Compound & Symmetry & Case & Functional & Remark & Result & measured \\
\hline
wurtzite AlN & P63mc & +2% biaxial strain in the (0001) plane, other dimensions held & GGA-PBEsol & without LO-TO splitting & maximum zone-center phonon frequency (no LO-TO splitting) 689 cm^-1 & AlN (F-43m): highest zone-centre phonon 646 cm⁻¹ (film, infrared spectroscopic ellipsometry) \\
Re1 Se4 V1 & - & two-dimensional crystal, fixed VReS₄ cell & LDA & - & harmonic mean of the directional hole effective masses 1.146 m0 & - \\